1. tetragonal F2O3Sr2Ti (space group No. 129): SevenNet-l3i5 (machine-learned potential) elastic constant C44 28.37 GPa, isotropic Poisson ratio (VRH) 0.327, longitudinal sound velocity vl (polycrystalline) 5.553 km/s, isotropic aggregate VS 2.816 km/s, elastic-constant Debye temperature TD 385.3 K
2. hexagonal FeGe (space group P6/mmm): HISS mean atomic volume 15.8 A^3/atom [measured: FeGe (P213): volume = 12.89 Å³/atom (diffraction)]
3. hexagonal AlC2Hf4P (space group No. 187): TM mean atomic volume 15.6 A^3/atom
4. trigonal Al2GaN6Sc3 (space group No. 156): r2SCAN meta-GGA enthalpy of formation -1.51 eV per atom
5. cubic Fr2H6Pd (space group No. 225), at 2 GPa: HSE06 hybrid DFT computed band gap Eg 4.25 eV
6. monoclinic Ga2S2SeTeTl2 (space group No. 6): PBEsol+D3(BJ) (remark: doubtful: it includes the strain energy of another functional's geometry) enthalpy of formation -0.34 eV per atom
7. tetragonal Mg5S4Se (space group No. 139): SCAN computed band gap Eg 3.18 eV
8. cubic Au3Se4Ta (space group No. 215): DFT (PBEsol) elastic constant C44 14.14 GPa, isotropic Poisson ratio (VRH) 0.284, longitudinal sound velocity vl (polycrystalline) 2.659 km/s, isotropic aggregate VS 1.461 km/s, elastic-constant Debye temperature TD 161.3 K
9. monoclinic BaBrO (space group No. 12): HSE06+D3 mean atomic volume 26.3 A^3/atom
10. rhombohedral Ag2AuSbSn2 (space group No. 166): DFT-LDA near-Fermi-level density of states (DOS, window half-width ≈ 0.2 eV) 0.511 states/eV per atom
11. cubic AlNiSb (space group No. 216): PET-OMat-S (machine-learned potential) longitudinal sound velocity vl (polycrystalline) 4.729 km/s, isotropic aggregate VS 2.336 km/s, elastic-constant Debye temperature TD 299.8 K
12. tetragonal LuNbO4 (space group No. 125): r²SCAN+D3(BJ)-ATM electron effective mass 3.29 m₀